[DFT (PBE)] MnFeCo6 in P4/mmm, at 3 GPa: net magnetization = 1.2 μB per atom
[r2SCAN meta-GGA] Fe3S4 in F-43m: net magnetization = 0.4 μB per atom; vs experiment: Fe3S4 (Fd-3m): saturation moment per atom = 0.4843 μB (powder, 10 K, magnetometry)
[TPSS] AlMoCo6 in P4/mmm: net magnetization = 0.5 μB per atom
[r2SCAN meta-GGA] CsFeMnO4 in Cm: net magnetization = 0.0 μB per atom